Simulation summary

We ran optB88-vdW on CdSc2O4 (No. 227) (at 4 GPa) and found that its electron effective mass m* is 0.37 m0.

When TiAl2 (Cmmm) is calculated with RPA@r²SCAN (remark: doubtful: it includes the strain energy of another functional's geometry), the E_f is -0.43 eV per atom.

When RuCo2Ni2Al5 (No. 160) is calculated with PBEsol, the average DOS within approximately ±0.2 eV of the Fermi level is 0.468 states/eV per atom, the near-E_F spin polarization is 2.86 % and the highest spin magnetic moment among all atomic sites is 0.641 μ_B.

When Ti2FeIr2PdZn2 (No. 115) is calculated with PET-OMat-S (machine-learned potential) (remark: without LO-TO splitting), the highest optical phonon frequency at Γ is 299 1/cm.

When Co2Al2Sn (No. 164) is calculated with PET-OMat-S (machine-learned potential), the E_f is -0.28 eV per atom.

We ran PET-OMat-S (machine-learned potential) on Ru3PtAl4 (R-3m) (remark: without LO-TO splitting) and found that its highest optical phonon frequency at Γ is 328 1/cm.

When Cu4Rh (No. 87) is calculated with PBEsol, the atomic volume is 11.9 A^3/atom.

We ran AM05 on Ni2PdCuSn4 (P-3m1) and found that its calculated E_gap is 0.00 eV.

We ran PET-OMat-S (machine-learned potential) on ordered In0.5Ga0.5BP2 (No. 5) (C2 order) and found that its Voigt–Reuss–Hill shear modulus is 58.21 GPa, its Young's modulus (Voigt–Reuss–Hill average) is 146.0 GPa, its maximum phonon frequency at Γ (simulation cell) is 640.5 1/cm, its total-energy difference E − E(ordered Amm2) is -7.947 meV atom⁻¹, its ν_VRH is 0.254 and its estimated Vickers hardness (empirical correlation) is 8.790 GPa.

We ran PET-OMat-S (machine-learned potential) on Heusler FeCo2Ga (+0.8% biaxial strain in the (001) plane) and found that its atomic volume is 11.8 A^3/atom. When unstrained FeCo2Ga (Fm-3m) is measured, the volume is 11.80 Å³/atom (diffraction).

When Cs2GeClBr3 (No. 71) is calculated with r2SCAN, the lattice constant a is 5.305 Å, the lattice parameter b is 5.500 Å, the unit cell dimension c is 18.03 Å, the ρ_calc is 3.873 g/cm³ and the mean nearest-neighbor separation is 3.002 Å.

When LaYBi2 (No. 123) is calculated with HSEsol, the calculated E_gap is 0.00 eV.

When Hf6TiMnPd4 (No. 107) (+1.5% shear strain between [110] and [001]) is calculated with PBEsol (remark: not the ground state), the mean nearest-neighbor separation is 2.753 Å, the smallest first-neighbour distance of titanium is 2.645 Å and the maximum distance from Ti to its first-shell neighbors is 3.386 Å.

We ran SevenNet-0 (machine-learned potential) on IrAlF6 (R-3) and found that its single-crystal elastic constant C44 is 56.96 GPa, its ν_VRH is 0.130, its polycrystalline P-wave velocity is 3.541 km/s, its transverse sound velocity v_t of the polycrystalline aggregate is 2.310 km/s and its Debye temperature from elastic constants is 326.3 K.

We ran r2SCAN on TiRhCo2 (No. 123) (remark: doubtful: a missing or small moment may come from starting with too little spin, or none) and found that its E_f is -0.27 eV per atom.

When Pb3GeTeSSe2 (No. 12) is calculated with MACE-MPA-0 (machine-learned potential), the atomic volume is 28.7 A^3/atom.

When Nb2SnTe6 (No. 12) is calculated with rVV10, the atomic volume is 30.0 A^3/atom.

When Zr3SSe3Te2 (No. 156) is calculated with MS-B86bl (remark: doubtful: it includes the strain energy of another functional's geometry), the E_f is -1.22 eV per atom.

When CaH2F4 (No. 70) is calculated with vdW-DF2, the E_f is -2.80 eV per atom.

We ran r²SCAN+D4 on 36H-SiC (+1.5% uniaxial strain along [0001]) and found that its atomic volume is 10.4 A^3/atom. Experimentally, unstrained SiC (P3m1) has a volume of 10.33 Å³/atom (diffraction).

When alpha-Ta2C (P-3m1) is calculated with TPSS, the atomic volume is 13.8 A^3/atom. When it is measured, the volume is 13.77 Å³/atom (293 K, diffraction).

We ran PBEsol on Ni5B2 (Cmmm) and found that its bulk modulus B_0 is 240 GPa.

We ran r2SCAN on LaB6 (No. 221) (on the lattice of CaB6) and found that its average DOS within approximately ±0.2 eV of the Fermi level is 0.121 states/eV per atom, its Voigt–Reuss–Hill shear modulus is 142.5 GPa, its Young's modulus (Voigt–Reuss–Hill average) is 341.2 GPa, its single-crystal elastic constant C11 is 508.9 GPa, its single-crystal elastic constant C12 is 27.47 GPa and its single-crystal elastic constant C44 is 98.88 GPa. Measurements on unstrained LaB6 (Pm-3m) find a C11 of 453 GPa. Measurements on unstrained LaB6 (Pm-3m) find a Young's modulus of 400 GPa, a C12 of 18.2 GPa (single crystal, 300 K, sound velocity) and a C44 of 90.1 GPa (single crystal, 300 K, sound velocity).

When PuPt2 (No. 227) is calculated with r2SCAN, the near-E_F spin polarization is 69.98 % and the highest spin magnetic moment among all atomic sites is 5.146 μ_B.